Task: estimate the GGA-PBEsol result for orthorhombic MnCoNi2 [No. 47] ((010) biaxial strain, ε∥ = +1.5%, ε⊥ = 0).
Answer: average nearest-neighbor distance ⟨dNN⟩ 2.465 Å, minimum first-shell coordination distance d_min of Ni 2.443 Å and longest Ni–neighbour distance in the first coordination sphere 2.570 Å

Task: estimate the PET-OMat-S (machine-learned potential) result for MnCoAlSi [F-43m].
Answer: arithmetic mean of the Voigt and Reuss shear moduli 96.10 GPa, aggregate Young's modulus Y (VRH) 248.7 GPa, second-order elastic constant C11 313.1 GPa, second-order elastic constant C12 145.2 GPa and second-order elastic constant C44 105.2 GPa

Task: estimate the GGA-PBEsol result for Hg2SSe [R-3m].
Answer: volume 22 Å^3/atom

Q: What does r²SCAN give for WC-type NbN [No. 187] (remark: without LO-TO splitting)?
A: The highest phonon wavenumber at q = 0 (without LO–TO splitting) is 534 cm-1.

Task: estimate the GGA-PBEsol result for monoclinic Ti2MoGeSi5 [No. 8].
Answer: Ti-site bond length averaged over the 10 nearest neighbours 2.666 Å

Task: estimate the GGA-PBE result for triclinic Al2TaNbN4O2 [No. 1] (-2.4% strain along [100], no Poisson relaxation).
Answer: theoretical E_gap 2.9 eV

Q: What does GGA-PBE give for monoclinic AgCuS2 [No. 14] ((001) biaxial strain, ε∥ = +1.5%, ε⊥ = 0)?
A: The average nearest-neighbor distance ⟨dNN⟩ is 2.327 Å, the minimum first-shell coordination distance d_min of S is 2.281 Å and the longest S–neighbour distance in the first coordination sphere is 2.571 Å.

Task: estimate the GFN1-xTB (tight binding) result for rock-salt TiC [Fm-3m] (remark: without LO-TO splitting).
Answer: highest phonon wavenumber at q = 0 (without LO–TO splitting) 381 cm-1

Task: estimate the r²SCAN result for monoclinic Na6ZnSn2 [No. 12] (-0.8% equibiaxial strain in (010)) (remark: doubtful: the gap is so narrow that the bands may be crossed or inverted).
Answer: theoretical Eg (direct) 0.560 eV

Q: What does PBE0 give for tetragonal MgScS2I [No. 119] (-0.75% equibiaxial strain in (001))?
A: The theoretical E_gap is 3.9 eV.

Task: estimate the EAM (force field) result for monoclinic Fe5CoNi4 [No. 12].
Answer: B0 139 GPa

Task: estimate the GGA-PBE result for orthorhombic MnFe2CoPt8 [No. 25] (at the lattice parameters of MnFe2CoNi8).
Answer: D(E) averaged from about 0.4 eV below to about 0.4 eV above EF 0.948 states/eV per atom, spin polarization ratio near the Fermi energy -6.24 % and maximum local spin moment 2.912 μB

Q: What does MACE-MPA-0 (machine-learned potential) give for ScGa2AlS6 [R3] (remark: without LO-TO splitting)?
A: The highest phonon wavenumber at q = 0 (without LO–TO splitting) is 342 cm-1.

Task: estimate the AM05 result for rhombohedral Pt4SiGe3 [No. 146].
Answer: density of states at the Fermi level 0.241 states/eV per atom

In experiments on Li2S (Fm-3m), the volume is 15.62 Å³/atom (diffraction).
Q: What does WC give for antifluorite Li2S [Fm-3m]?
A: The volume is 15 Å^3/atom.

Task: estimate the r²SCAN result for hexagonal Ti2AlN [No. 194] (-0.8% equibiaxial strain in (0001)).
Answer: D(E) averaged from about 0.2 eV below to about 0.2 eV above EF 0.453 states/eV per atom

Task: estimate the GGA-PBE result for zinc-blende CdS [F-43m] (-1% biaxial strain in the (001) plane).
Answer: strain-induced change in total energy 0.917 meV atom⁻¹ and mean biaxial stress (tension positive) -0.483 GPa

Task: estimate the AM05 result for tetragonal Cu2ZnGeTe4 [No. 82] (+1.6% equibiaxial strain in (001)).
Answer: volume 27 Å^3/atom

Q: What does GGA-PBE give for orthorhombic Ti4CN3 [No. 65] (+2.4% axial strain in the [001] direction)?
A: The theoretical E_gap is 0.0 eV.

Q: What does optB88-vdW give for orthorhombic La2YAl3O9 [No. 65] (remark: doubtful: it includes the strain energy of another functional's geometry)?
A: The E_form is -3.6 eV atom⁻¹.

Q: What does GGA-PBEsol give for monoclinic YLuSi2O7 [No. 5] (+2% axial strain in the [001] direction)?
A: The volume is 13 Å^3/atom.

Q: What does GGA-PBE give for Sc2InGaO6 [P-6m2]?
A: The theoretical E_gap is 2.4 eV.

Task: estimate the GGA-PBEsol result for monoclinic Ca2SnO4 [No. 14].
Answer: D_calc 4.138 g/cm3, average nearest-neighbor distance ⟨dNN⟩ 2.052 Å, a 5.820 Å, b-axis length 8.101 Å, unit-cell edge length c 9.859 Å and ∠(a, c) of the conventional cell 114.8 °

Task: estimate the r2SCAN+rVV10 result for orthorhombic B2NP [No. 38].
Answer: theoretical Eg (direct) 1.377 eV

Experimentally, GaP (F-43m) has a band gap of 2.26 eV (approximate).
Q: What does HSE03 give for 3C-GaP?
A: The theoretical E_gap is 2.1 eV.

Task: estimate the GGA-PBEsol result for Cs2Ge2Cl3Br3 [Cm] (at 0.5 GPa).
Answer: a 7.594 Å, b-axis length 7.579 Å, unit-cell edge length c 10.78 Å, D_calc 4.053 g/cm3, average nearest-neighbor distance ⟨dNN⟩ 2.748 Å and minimum first-shell coordination distance d_min of Br 2.579 Å

Task: estimate the PBEsol+D3 result for tetragonal Rb4HCl3 [No. 123].
Answer: second-order elastic constant C13 4.36 GPa, second-order elastic constant C33 35.50 GPa, second-order elastic constant C44 4.75 GPa, Poisson's ratio (Voigt–Reuss–Hill average) 0.278, polycrystalline longitudinal sound velocity 3.083 km s⁻¹ and transverse sound velocity vt of the polycrystalline aggregate 1.710 km s⁻¹

Q: What does GGA-PBEsol give for D022 NbAl3 (+2.4% axial strain in the [001] direction)?
A: The volume is 16 Å^3/atom.

Q: What does MACE-MPA-0 (machine-learned potential) give for hexagonal LuNi5 [No. 191] (+1.2% equibiaxial strain in (11-20))?
A: The strain-induced change in total energy is 3.393 meV atom⁻¹ and the mean biaxial stress (tension positive) is 3.351 GPa.

Task: estimate the r²SCAN result for cubic SrPbTa2O6 [No. 225].
Answer: E_form -2.7 eV atom⁻¹

Q: What does GGA-PBEsol give for tetragonal LaVO2S [No. 123] (under 8 GPa)?
A: The volume is 13 Å^3/atom.

Q: What does GGA-PBE give for cubic CsKSnCl6 [No. 216] (-1.6% axial strain in the [001] direction)?
A: The strain-induced change in total energy is 0.258 meV atom⁻¹ and the axial stress under uniaxial loading (tensile positive) is -0.159 GPa.